## IrPt5 [C2/m], at p = 4 GPa
DFT-LDA results
density of states N(E) averaged over approximately EF ± 0.2 eV: 1.573 states/eV per atom

## Ta4Ir5Bi5 [I-4], constrained to the Ta4Ir5Sb5 lattice
DFT-LDA results
calculated direct gap Eg,dir: 1.242 eV

## BaMnAs [P4/nmm], at 4.5 GPa
DFT (PBEsol) results
remark: doubtful
V/N: 21.1 Å³/atom

## cadmium tin diarsenide [Amm2]
PET-OMAD-S (machine-learned potential) results
ΔHf: -0.04 eV atom⁻¹
experiment: CdSnAs2 (I-42d): formation enthalpy -60.7 kJ/mol

## C12H12Br4CuN2 [P-1]
r2SCAN+D3(BJ) results
cell parameter a: 6.754 Å
length of lattice vector b: 7.490 Å
length of lattice vector c: 8.418 Å
mass density: 2.516 g/cm^3
mean distance to the closest neighbouring atom: 1.314 Å
shortest Cu nearest-neighbour distance: 2.417 Å
experiment: a = 6.244, b = 7.459, c = 9.59 Å (single crystal, 120 K, single-crystal X-ray diffraction, on the paper's own axes)

## carbon monoxide [Pnma]
DD-r2SCANH results
calculated band gap Eg: 12.10 eV

## C4Se6 [P21/c]
HSE06+D3(BJ) results
remark: doubtful
electron effective mass: 1.44 m_e

## Pb2ZrTiO6 [P4/mmm]
TM results
strong optical absorption onset E_onset at 10 μm⁻¹: 3.048 eV
reflectance at 589 nm: 25.37 %
refractive index at 589 nm: 3.030
k (589 nm): 0.005
refractive index at 193 nm: 2.315
k (193 nm): 2.013
experiment: PbZr0.5Ti0.5O3 (alloy, P4mm): refractive index 2.54 (film, ellipsometry at 633 nm)

## zircon (ZrSiO4), under biaxial strain of +1% in the (110) plane
SevenNet-0 (machine-learned potential) results
V/N: 11.4 Å³/atom
experiment: unstrained ZrSiO4 (I41/amd): volume 10.99 Å³/atom (diffraction)

## Pt7Ni [Fm-3m], uniaxial strain ε = -2% along [111]
HSEsol results
remark: doubtful: the cells may be in different spin or electronic states, so their differences needn't come from the stated change
strain energy Es: -61.86 meV atom⁻¹
uniaxial stress σ (positive in tension): -7.026 GPa

## CaTiH4 [R-3m]
RPA@r2SCAN results
remark: doubtful: it includes the strain energy of another functional's geometry
ΔHf: -0.42 eV atom⁻¹

## BaMgAu [P-62m], uniaxial strain ε = +1.5% along [11-20]
r2SCAN meta-GGA results
strain energy Es: -1.630 meV atom⁻¹
uniaxial stress σ (positive in tension): -0.455 GPa

## InGa2Al3As6 [P3m1]
DFT (PBEsol) results
elastic stiffness constant C33: 144.3 GPa
elastic stiffness constant C44: 29.51 GPa
Voigt-Reuss-Hill Poisson ratio ν_VRH: 0.271
Vickers hardness (empirical model): 5.539 GPa
longitudinal sound velocity vl (polycrystalline): 5.046 km s⁻¹
polycrystalline transverse sound velocity: 2.828 km s⁻¹

## Ni5Sn [Cmmm]
WC results
density of states N(E) averaged over approximately EF ± 0.2 eV: 1.432 states/eV per atom

## Cd3Hg3Se5Te [P3m1]
r2SCAN meta-GGA results
elastic stiffness constant C44: 12.22 GPa
Voigt-Reuss-Hill Poisson ratio ν_VRH: 0.370
longitudinal sound velocity vl (polycrystalline): 3.175 km s⁻¹
polycrystalline transverse sound velocity: 1.443 km s⁻¹
θD from the mean sound velocity: 155.4 K

## CoPt6Pd5 [Cmmm]
r2SCAN meta-GGA results
calculated band gap Eg: 0.00 eV